2H-AlCuO₂ (P6₃/mmc), +1.6% biaxial strain in (101̄0), no Poisson relaxation; DFT (r2SCAN) (remark: without LO-TO splitting); maximum zone-center phonon frequency (no LO-TO splitting): 833 1/cm; vs observed: unstrained AlCuO2 (delafossite, R-3m): highest zone-centre phonon = 767 cm⁻¹ (powder, Raman spectroscopy)
AgCu₂Ru₃ (P3m1); LDA (VWN); calculated energy band gap: 0.0 eV
HfSSe (P3m1), external pressure of 6 GPa; rVV10 (remark: without LO-TO splitting); maximum zone-center phonon frequency (no LO-TO splitting): 335 1/cm
V₂NbCN₂ (Amm2); DFT (r2SCAN); atomic volume: 10 A^3/atom